DFT results

At the DFT (PBE) level, In2AlAs3 (space group P3m1) shows a volume of 27.5 Å³ per atom.

At the PET-OMat-S (machine-learned potential) level, Ga2AlP3 (space group P3m1) shows a volume of 20.9 Å³ per atom.

At the DFT (PBEsol) level, AuPtAl4 (space group Cccm) shows a volume of 16.6 Å³ per atom.

At the PBE+D3(BJ) level, WSTe (space group P63mc) (P3m1 chemical order, 40% hetero-pairs) shows a volume of 20.4 Å³ per atom.

At the SevenNet-l3i5 (machine-learned potential) level, ordered Sn0.6Ge0.4 (space group P4/mbm) shows a volume of 24.6 Å³ per atom.

According to DFT (r2SCAN), CuZrSi2 (space group P4/nmm) has a volume of 15.5 Å³ per atom.

At the MACE-MPA-0 (machine-learned potential) level, ordered Hf0.25Zr0.5Ti0.25O2 (space group P-4m2) shows a volume of 11.3 Å³ per atom.

At the LAK level, ordered PbZr0.5Hf0.5O3 (space group Pmm2) shows a volume of 14.8 Å³ per atom.

At the PBE+D3(BJ) level, CuSbF2Cl2 (space group P4mm) shows a volume of 17.8 Å³ per atom.

At the CHGNet 0.3.0 (machine-learned potential) level, ZnPdNi3Co3 (space group P4mm) (-0.5% equibiaxial strain in (110)) shows a volume of 11.8 Å³ per atom.

According to DFT (PBE), H2ZrTeO6 (space group R-3) (under an applied pressure of 8 GPa) has a volume of 9.1 Å³ per atom.

At the DFT (PBE) level, ordered Sc0.5In0.5N (space group R-3m) (+0.5% equibiaxial strain in (0001)) shows a volume of 12.4 Å³ per atom.

According to DFT (PBE), ordered Hf0.5Zr0.5GeO4 (space group P2) (-0.5% equibiaxial strain in (100)) has a volume of 12.8 Å³ per atom.

As measured, unstrained SrC2 (C2/c) has a volume of 19.25 Å³/atom (diffraction). According to DFT (PBE), monoclinic SrC2 (-1% uniaxial strain parallel to [001]) has a volume of 19.6 Å³ per atom.

According to PET-OMAD-S+D3(BJ) (machine-learned potential), 1T-HfS2 (space group P-3m1) (-3% biaxial strain in the (0001) plane) has a volume of 19.3 Å³ per atom.

According to PET-OMat-S (machine-learned potential), ordered Sc0.4In0.4Ga0.2N (space group R3m) (+3% uniaxial strain parallel to [0001]) has a volume of 12.0 Å³ per atom.

At the PBE+D3(BJ) level, InB3N3P (space group P3m1) shows a volume of 12.6 Å³ per atom.

At the revPBE level, PbLi2Si (space group P63/mmc) shows a volume of 23.5 Å³ per atom.

At the DFT (PBEsol) level, InPdAg2Au (space group R3m) shows a volume of 17.3 Å³ per atom.

Measurements on CuInS2 (I-42d) find a volume of 21.04 Å³/atom (diffraction). At the DFT (PBE) level, chalcopyrite CuInS2 (space group I-42d) shows a volume of 22.0 Å³ per atom.

Measurements on CuO (C2/c) find a volume of 9.85 Å³/atom (diffraction). According to DFT (PBE), CuO (space group P63mc) has a volume of 11.8 Å³ per atom.

According to DFT (PBE), AuGaSbCl (space group R3m) (at 1.5 GPa) has a volume of 24.6 Å³ per atom.

According to SevenNet-0+D3(BJ) (machine-learned potential), ordered MoSe1.5Te0.5 (space group P3m1) (-1.2% equibiaxial strain in (0001)) has a volume of 20.9 Å³ per atom.

At the DFT-LDA level, ordered Ge1.5Si0.5C (space group P3m1) (under an applied pressure of 3 GPa) shows a volume of 13.9 Å³ per atom.

At the CHGNet 0.3.0 (machine-learned potential) level, ordered Mg0.2Zn0.8S (space group R3m) (-2.4% uniaxial strain parallel to [11-20]) shows a volume of 20.6 Å³ per atom.

At the rev-vdW-DF2 level, Sn2BaO3 (space group P4/nmm) shows a volume of 22.4 Å³ per atom.

According to EAM (force field), Co2Al2WTi (space group Pm) has a volume of 14.6 Å³ per atom.

At the DFT (PBE) level, ordered Ge0.5Si0.5O2 (space group Cc) shows a volume of 16.1 Å³ per atom.

According to PET-MAD-S 1.6+D3(BJ) (machine-learned potential), AlInO3 (space group R3c) (+4.5% equibiaxial strain in (11-20)) has a volume of 10.7 Å³ per atom.

At the DFT (r2SCAN) level, Al8Cu4Lu (space group I4/mmm) (+1% equibiaxial strain in (001)) shows a volume of 15.0 Å³ per atom.

According to DFT (PBEsol), HfOS (space group P213) has a volume of 15.1 Å³ per atom.

According to MS2, HfSnO4 (space group I41/a) (at 12 GPa) has a volume of 10.6 Å³ per atom.